Q: What does DFT (r2SCAN) give for Bi1 O2 S3 Sb1 Sr2 (space group P1)?
A: The lattice constant a is 3.942 Å, the lattice constant b is 6.827 Å, the lattice constant c is 8.170 Å, the density is 5.212 g/cm³ and the mean distance to the nearest neighbour is 2.365 Å.

Task: estimate the DFT (r2SCAN) result for YRu2Cd3 (space group P6/mmm) (at 20 GPa).
Answer: lattice constant a 5.202 Å, lattice constant c 4.475 Å, density 9.947 g/cm³, mean distance to the nearest neighbour 2.699 Å, shortest distance from Y to its first shell of neighbours 3.004 Å and longest distance from Y to its first shell of neighbours 3.004 Å

Task: estimate the HSE06+D3 result for Sb1 Sc1 Se3 (space group P2₁/m) ((001) plane strained biaxially by +1.6%).
Answer: lattice constant a 7.100 Å, lattice constant b 3.942 Å, lattice constant c 9.662 Å, density 4.957 g/cm³, mean distance to the nearest neighbour 2.671 Å and shortest distance from Sc to its first shell of neighbours 2.694 Å

Q: What does r2SCAN+D3(BJ) give for Nb1 S3 Te3 W2 (space group Cm) ((100) plane strained biaxially by +2.4%)?
A: The lattice constant a is 13.58 Å, the lattice constant b is 3.498 Å, the lattice constant c is 10.70 Å, the density is 7.488 g/cm³, the mean distance to the nearest neighbour is 2.503 Å and the shortest distance from S to its first shell of neighbours is 2.379 Å.

Task: estimate the DFT (PBEsol) result for C6 Cu3 Fe1 N6 (space group P-31m) ((11-20) plane strained biaxially by -0.5%).
Answer: lattice constant a 6.556 Å, lattice constant c 6.902 Å, density 2.576 g/cm³, mean distance to the nearest neighbour 1.330 Å, shortest distance from Fe to its first shell of neighbours 1.857 Å and longest distance from Fe to its first shell of neighbours 1.858 Å

Task: estimate the DFT (PBEsol) result for Co2 Pt1 W1 (space group I-4m2) (collinear AFM, moments changing sign from one (001) plane to the next).
Answer: lattice constant a 3.654 Å, lattice constant c 7.554 Å, density 16.36 g/cm³ and mean distance to the nearest neighbour 2.584 Å

Task: estimate the DFT (PBEsol) result for ordered NaZnAs₀.₅P₀.₅ (space group P-4m2).
Answer: lattice constant a 4.344 Å, lattice constant c 6.145 Å, density 4.047 g/cm³ and mean distance to the nearest neighbour 2.649 Å

Q: What does DFT (r2SCAN) give for HfSi2O6 (space group C222) (at 5 GPa)?
A: The lattice constant a is 5.098 Å, the lattice constant b is 9.600 Å, the lattice constant c is 5.906 Å, the density is 3.800 g/cm³, the mean distance to the nearest neighbour is 1.634 Å and the mean distance from the Hf site to its 4 nearest neighbours is 1.912 Å.

Task: estimate the DFT (r2SCAN) result for C1 Si11 Sn2 (space group Imm2).
Answer: lattice constant a 3.810 Å, lattice constant b 3.857 Å, lattice constant c 38.58 Å, density 3.270 g/cm³ and mean distance to the nearest neighbour 2.322 Å

Task: estimate the DFT (r2SCAN) result for Au1 Ge2 Sr1 (space group Cmcm).
Answer: lattice constant a 4.585 Å, lattice constant b 18.50 Å, lattice constant c 4.333 Å, density 7.770 g/cm³ and mean distance to the nearest neighbour 2.769 Å

In the lab, NbS2 (P-3m1) shows a = 3.42, c = 5.938 Å (film, 293 K, synchrotron powder XRD). In the lab, unstrained NbS2 (phase not stated) shows a density of 4.4 g/cm³.
Task: estimate the r2SCAN+D3(BJ) result for 1T-NbS₂ (+2% [11-20] uniaxial strain).
Answer: lattice constant a 3.371 Å, lattice constant c 5.846 Å, density 4.479 g/cm³, mean distance to the nearest neighbour 2.470 Å, shortest distance from S to its first shell of neighbours 2.470 Å and longest distance from S to its first shell of neighbours 2.479 Å

Experiment gives TaCo2 (α, MgZn2 type, P63/mmc) a density of 12.73 g/cm³ (X-ray density, X-ray diffraction).
Task: estimate the DFT (PBEsol) result for TaCo2 (space group C2/m).
Answer: lattice constant a 8.036 Å, lattice constant b 3.733 Å, lattice constant c 5.105 Å, density 13.39 g/cm³, mean distance to the nearest neighbour 2.507 Å and β of the conventional cell 104.5 °

Q: What does DFT (r2SCAN) give for Au3 Ca2 In2 Pd1 (space group P3m1) (under an applied pressure of 1 GPa)?
A: The lattice constant a is 4.677 Å, the lattice constant c is 9.091 Å, the density is 9.712 g/cm³, the mean distance to the nearest neighbour is 2.861 Å, the shortest distance from Ca to its first shell of neighbours is 2.986 Å and the longest distance from Ca to its first shell of neighbours is 3.520 Å.

Task: estimate the DFT (r2SCAN) result for C2 Si1 Ti1 (space group R3m).
Answer: lattice constant a 3.184 Å, lattice constant c 16.03 Å, density 3.540 g/cm³ and mean distance to the nearest neighbour 1.930 Å

Task: estimate the DFT (r2SCAN) result for Hf4MgC2As (space group P-6m2).
Answer: lattice constant a 3.344 Å, lattice constant c 14.06 Å, density 10.21 g/cm³, mean distance to the nearest neighbour 2.465 Å, shortest distance from Mg to its first shell of neighbours 3.282 Å and longest distance from Mg to its first shell of neighbours 3.344 Å

Task: estimate the r2SCAN+D3(BJ) result for In1 S1 Sb1 Se2 (space group P3m1) (+1% [11-20] uniaxial strain).
Answer: lattice constant a 3.941 Å, lattice constant c 9.374 Å, density 5.577 g/cm³, mean distance to the nearest neighbour 2.708 Å, shortest distance from Sb to its first shell of neighbours 2.738 Å and longest distance from Sb to its first shell of neighbours 2.914 Å